Formula & Symmetry & Case & Functional & Remark & Result & expt. \\
\hline
Ta$_2$InC & No. 194 & (0001)-oriented surface, slab: large & RPBE & - & DFT-RPBE CO adsorption energy -2.06 eV & - \\
HfFe$_6$Si$_6$ & No. 71 & - & r2SCAN & - & maximum magnetic moment on an individual atom 2.24 μ_B; magnetisation μ$_{0M}$ 0.00 T; unsigned degree of spin polarisation at E$_F$ 0.00 %; energy of the lowest non-ferromagnetic order relative to the ferromagnetic state -10 meV per magnetic atom & - \\
Ba$_{16}$V$_7$MoF$_{48}$ & No. 2 & - & r2SCAN+U & - & E$_{form}$ -3.72 eV per atom & - \\
LiBaAl$_3$N$_4$ & No. 2 & (2$\bar{1}$1)-oriented surface & r2SCAN+rVV10 & - & surface energy per unit area 1.33 J/m² & - \\
AcSc7In8F48 & R-3 & - & PBEsol & - & shear elastic modulus 22 GPa; modulus of elasticity 45 GPa & - \\
Cd$_2$Ta$_2$O$_7$ & No. 227 & - & HSE06 & - & calculated minimum vertical gap between the valence and conduction bands 4.11 eV; calculated density 8.27 g cm⁻³; ΔE vs. competing phases -24 meV atom⁻¹ & - \\
SnTe$_3$ & No. 129 & - & r2SCAN & - & average volume per atom 32.5 Å^3/atom & - \\
ScCl$_3$ & No. 194 & - & r2SCAN+D4 & - & calculated E$_g$ 3.14 eV & - \\
LiGaBr$_4$ & No. 82 & - & DD-r2SCANH with spin-orbit coupling & - & energy by which the lowest direct gap exceeds the band gap with the DD-r2SCANH functional 0.00 eV & - \\
Ba$_2$P$_2$S$_6$ & No. 14 & - & HSE06 & - & calculated minimum vertical gap between the valence and conduction bands 4.30 eV & band gap = 4.3 eV (powder, 295 K, UV-vis diffuse reflectance) \\
NaZr6Ti3Nb6N12S6 & P-62m & - & r2SCAN & - & total magnetic moment per atom 0.00 μB/atom & - \\
HfTe$_4$ & No. 66 & - & HSE06 & - & calculated E$_g$ 0.28 eV & - \\
BiInSe$_3$ & No. 160 & - & HSE06 with spin-orbit coupling & - & calculated E$_g$ 0.65 eV & BiInSe3 (alloy, R-3m): band gap = 0.85 eV (film, optical) \\
AgAsSe$_2$ & No. 2 & - & PBEsol & - & total magnetic moment per atom 0.00 μB/atom & - \\
Er2RhSi3 & Fddd & (112) surface & r2SCAN+rVV10 & - & surface energy per unit area 1.64 J/m² & - \\
GaGe$_2$Si$_{15}$Te$_2$ & No. 12 & - & r2SCAN+D4 & - & average volume per atom 22.1 Å^3/atom & - \\
K$_2$Sn$_2$O$_3$ & No. 62 & (100)-oriented surface & r2SCAN & - & valence band maximum below the vacuum level 4.12 eV & - \\
LiZn$_2$GaO$_4$ & No. 31 & - & an optimally tuned hybrid (PBE-based) & - & tuned short-range exact-exchange mixing parameter 28.6 %; WF spread Ω for the orbital used to tune the hybrid 0.98 Å² & - \\
Zn$_{35}$Pd$_2$O$_{39}$ & No. 143 & - & HSE06 & - & total magnetic moment per atom 0.00 μB/atom & - \\
MgZnAl$_2$As$_2$Te$_2$ & No. 26 & - & r2SCAN & - & bulk modulus 56 GPa & - \\
(10-10)-oriented ErIr2Al3 surface & No. 191 & - & r2SCAN & - & surface energy per unit area 1.70 J/m² & - \\
Cd2TeSe & I-42d & - & HSE06 & - & calculated E$_g$ 1.41 eV & - \\
CaCu$_2$(BO$_3$)$_2$ & No. 121 & - & r2SCAN & - & shear elastic modulus 32 GPa; modulus of elasticity 85 GPa & - \\
B$_6$As & No. 166 & - & RPBE & −0.61 eV and −1.58 eV on other faces & N adsorption energy (RPBE) 0.15 eV & - \\